Crystal; Space group; System; Theory; Remark; Result; experimental value
monoclinic Al3GaN4; Cm, #8; -1.5% equibiaxial strain in (001), other strain components zero; LMBJ; -; calculated VBM–CBM gap 4.95 eV; Al0.75Ga0.25N (alloy, wurtzite, P63mc): band gap = 5.25 eV (film, 300 K, deep-UV photoluminescence)
tetragonal AuSi2Ti; P4/mmm, #123; -; PBEsol+DMFT; -; "largest long-lived d-shell local moment in the paramagnetic state 0.143 μB; largest instantaneous d-shell moment m_inst 1.647 μB; quasiparticle mass enhancement 1.113"; -
Ca2Rh3Mg; R-3m; -; rev-vdW-DF2; doubtful: the average over energy may be far from the value at the Fermi level itself, and can even change the other way; DOS within ~0.4 eV of EF 0.918 states/eV per atom; -
monoclinic AsBiSTe2; P2/m, #10; constrained to the BiSbTe2S lattice; rVV10; without LO-TO splitting; maximum zone-center phonon frequency (no LO-TO splitting) 210 cm⁻¹; -
tetragonal AlTi2W; P42/mmc, #131; -; r²SCAN+SOC; -; E_form -0.15 eV atom⁻¹; -
tetragonal AsCa2NaRbSb; P4mm, #99; -; PBEsol; -; calculated VBM–CBM gap 0.94 eV; -
monoclinic Ba3S6SnSr2; C2, #5; -; DD-r²SCANH; -; calculated Eg^dir 3.460 eV; -
monoclinic CaLaPdZn2; C2, #5; -; HISS; -; calculated VBM–CBM gap 0.00 eV; -
TiAg2Al; Fm-3m; -; LDA; -; cell volume per atom 15.7 A^3/atom; -
ZrZnGa; F-43m; -; r²SCAN; -; "DOS within ~0.2 eV of EF 0.499 states/eV per atom; avg. Fermi velocity vF 5.160 10⁵ m/s; directionally averaged bare plasma frequency 4.397 eV; (ρλ)_avg over directions 13.53 10⁻¹⁶ Ω m²"; -
alpha-TiNBr; Pmmn; -; rev-vdW-DF2; -; "lowest zone-center optical phonon frequency (negative if imaginary) 68.19 cm⁻¹; κl,avg (300 K) 10.04 W m⁻¹ K⁻¹; lattice thermal conductivity (κxx + κyy + κzz)/3 at 300 K with one isotope per element 10.20 W m⁻¹ K⁻¹"; -
BaCu2Se2; I41/amd; -; PET-OMat-S (machine-learned potential); -; cell volume per atom 28.6 A^3/atom; BaCu2Se2 (Pnma): volume = 21.75 Å³/atom (diffraction)
trigonal CdSe3TeZn3; P3m1, #156; uniaxial [11-20] strain of -0.75%; r²SCAN; -; "E_strain 0.286 meV atom⁻¹; applied uniaxial stress (σ > 0 for tension) -0.479 GPa"; -
trigonal LuO6Y3; P3m1, #156; constrained to the La3LuO6 lattice; r²SCAN; -; calculated VBM–CBM gap 4.13 eV; -
tetragonal Al2Cu2Hf2NiRh; P-4m2, #115; -; SG4; -; cell volume per atom 14.5 A^3/atom; -
trigonal Cl2HNa3; P-3m1, #164; -; HSE06+BSE; -; "binding energy of the lowest Q = 0 exciton 1.492 eV; energy of the lowest optically active exciton 4.080 eV; refractive index at λ = 589 nm from the Bethe–Salpeter equation 1.861"; -